As measured, InS (Pnnm) has a volume of 23.29 Å³/atom (diffraction).
Task: estimate the PBE+D3(BJ) result for rhombohedral indium monosulfide (space group R3m, No. 160).
Answer: average volume per atom 26 Å^3/atom

When unstrained NiO (rocksalt (cubic), Fm-3m) is measured, the band gap is 4.3 eV.
Task: estimate the PBEsol result for NiO (space group Fm-3m) (+1.6% biaxial strain in the (110) plane, other dimensions held) (remark: not the ground state).
Answer: computed bandgap 0.0 eV

Q: What does GFN1-xTB (tight binding) give for orthorhombic ordered Sn0.4Ge0.2Si0.4 (space group Imm2, No. 44) (-1.2% uniaxial strain along [100])?
A: The average volume per atom is 26 Å^3/atom.

In experiments on unstrained Te (metallic, P3121), the density is 6.25 g/cm³ (293 K). In experiments on unstrained Te (trigonal, P3121), a = 4.457, c = 5.929 Å (300 K).
Task: estimate the PBE+D3(BJ) result for trigonal tellurium (space group P3121, No. 152) (+0.75% biaxial strain in the (0001) plane).
Answer: unit-cell parameter a 4.347 Å, lattice parameter c 5.933 Å, volumetric mass density 6.546 g/cm³, mean nearest-neighbour (NN) spacing 2.912 Å, smallest first-neighbour distance of tellurium 2.912 Å and maximum first-shell bond length around tellurium 2.912 Å

Q: What does PET-OMat-S (machine-learned potential) give for monoclinic yttrium niobate (space group P21/c, No. 14)?
A: The B0 is 168 GPa.

Q: What does r2SCAN give for orthorhombic ZrHfN (space group Cmmm, No. 65) (on the lattice of HfTiN)?
A: The DOS near EF (about ±0.2 eV) is 0.415 states/eV per atom.

Q: What does PBEsol give for Cr3Si-type triniobium aluminide (-1% biaxial strain in the (110) plane)?
A: The average volume per atom is 17 Å^3/atom.

Q: What does PBE give for Al4SbAs3 (space group P-43m)?
A: The lowest zone-centre optic mode frequency (negative when imaginary) is 84.75 cm⁻¹.

Q: What does SCAN give for rhombohedral Zr2Hf2C3N (space group R3m, No. 160)?
A: The DOS near EF (about ±0.2 eV) is 0.149 states/eV per atom.

Task: estimate the rev-vdW-DF2 result for monoclinic ordered Sn0.125Ge0.875Se0.625Te0.375 (space group Pm, No. 6) (+4.5% biaxial strain in the (001) plane).
Answer: energy relative to the unstrained structure 24.46 meV/atom and average in-plane stress (σxx + σyy)/2 (tensile > 0) 2.971 GPa

Q: What does LDA give for orthorhombic AgNbZrLi (space group Pmm2, No. 25)?
A: The average volume per atom is 17 Å^3/atom.

Task: estimate the HSE06@PBE result for tetragonal SiGe2N4 (space group I-42d, No. 122).
Answer: computed bandgap 4.1 eV

Task: estimate the AM05 result for monoclinic ordered Hf0.6Zr0.4N (space group C2/m, No. 12) (-2% uniaxial strain along [100]).
Answer: DOS near EF (about ±0.2 eV) 0.312 states/eV per atom

Task: estimate the PBE result for Sc2AlN3 (space group Immm) (on the lattice of Sc2GaN3) (remark: without LO-TO splitting).
Answer: top zone-centre optical mode 579 cm⁻¹

Q: What does PBE give for clinoenstatite (magnesium metasilicate)?
A: The smallest first-neighbour distance of magnesium is 2.005 Å and the maximum first-shell bond length around magnesium is 2.507 Å.

Task: estimate the PBE0@PBE result for monoclinic ordered Mg0.5Cd0.5ZnSiO4 (space group C2, No. 5).
Answer: computed bandgap 5.2 eV

Q: What does PBEsol give for monoclinic YLa3O6 (space group Cm, No. 8) (+2% biaxial strain in the (001) plane, other dimensions held)?
A: The CBM effective mass is 1.20 m0.

Task: estimate the WC result for rhombohedral FeAlBi2O6 (space group R3, No. 146) (remark: not the ground state).
Answer: CBM effective mass 3.47 m0

Task: estimate the r2SCAN result for tetragonal Al8Mn4Sc (space group I4/mmm, No. 139) (+1% uniaxial strain along [100]).
Answer: computed bandgap 0.0 eV

Q: What does LDA give for orthorhombic MoZrSi2 (space group Pmm2, No. 25)?
A: The transverse sound velocity vt of the polycrystalline aggregate is 3.208 km s⁻¹ and the θD^el is 426.1 K.

Task: estimate the MACE-MPA-0 (machine-learned potential) result for monoclinic ordered InGa0.5Al0.5Se3 (space group Cm, No. 8).
Answer: average volume per atom 25 Å^3/atom

Q: What does PBEsol give for tetragonal FeSrCO2 (space group P4/mmm, No. 123) (-4.5% uniaxial strain along [001], other dimensions held)?
A: The DOS near EF (about ±0.2 eV) is 0.347 states/eV per atom, the spin polarization near the Fermi level is -7.44 %, the largest on-site spin moment is 1.717 μ_B and the tension-positive uniaxial stress is -22.93 GPa.

Q: What does PBEsol give for hexagonal LuYO3 (space group P63/mmc, No. 194) (-2.4% uniaxial strain along [0001])?
A: The computed minimum direct energy gap is 2.961 eV.

Q: What does PBE+D3(BJ) give for Na3SI (space group Pm-3m)?
A: The hole eff. mass (directional harmonic avg.) is 0.930 m0.